First-principles data

RbFeS<sub>2</sub> [No. 15], cell parameters taken from RbFeSe<sub>2</sub> / HSE06 hybrid DFT / calculated E<sub>g</sub>: 2.64 eV
monoclinic AlNbO4 [C2/m], -1.5% uniaxial strain along [010] / HSE06 hybrid DFT / calculated lowest direct band-gap energy E<sub>dir</sub>: 5.434 eV
BaCdSn<sub>2</sub>Te<sub>4</sub> [No. 10] / r2SCAN meta-GGA / calculated density: 6.011 g cm⁻³ / average nearest-neighbor distance: 3.194 Å / length of lattice vector a: 7.971 Å / unit-cell parameter b: 4.591 Å / unit-cell parameter c: 7.983 Å / β angle of the conventional unit cell: 109.4 °
tetragonal zinc diphosphide, biaxial ε<sub>∥</sub> = +3%, (001) plane / DFT (PBEsol) / V/N: 20.0 Å³/atom [experimental value: unstrained ZnP2 (P43212): volume = 19.82 Å³/atom (diffraction)]
SrLaNS [No. 160] / MGGAC / orientationally averaged effective hole mass (harmonic average): 1.506 m₀
ZrIn<sub>2</sub>Al [No. 119] / DFT-LDA / V/N: 19.9 Å³/atom
Cd<sub>5</sub>HgS<sub>6</sub> [No. 156] / DFT (PBEsol) (remark: doubtful) / c-axis lattice thermal conductivity at room temperature: 2.691 W/m·K
BaGa<sub>4</sub>Si<sub>3</sub> [No. 123], cell parameters taken from BaGa<sub>4</sub>Al<sub>3</sub> / HSE06 hybrid DFT / calculated E<sub>g</sub>: 0.00 eV
1T-TaS2 [P-3m1], +3.6% uniaxial strain along [11-20], other dimensions held / r2SCAN+D3(BJ) / density of states within about 0.2 eV of the Fermi energy: 0.550 states/eV per atom / mean Fermi speed: 5.055 10⁵ m/s / ΔE vs. the undeformed cell: 12.69 meV/atom / σ<sub>uniaxial</sub> (tensile > 0): 5.587 GPa
H4SnNCl3 [R3] / MACE-MPA-0+D3(BJ) (machine-learned potential) / V/N: 19.5 Å³/atom
Hf<sub>2</sub>NS [No. 194] / WC / density of states within about 0.2 eV of the Fermi energy: 0.401 states/eV per atom
Ba2ZnAsSb [P21/m] / rev-vdW-DF2 (remark: doubtful: the gap is so narrow that the bands may be inverted) / orientationally averaged effective hole mass (harmonic average): 0.134 m₀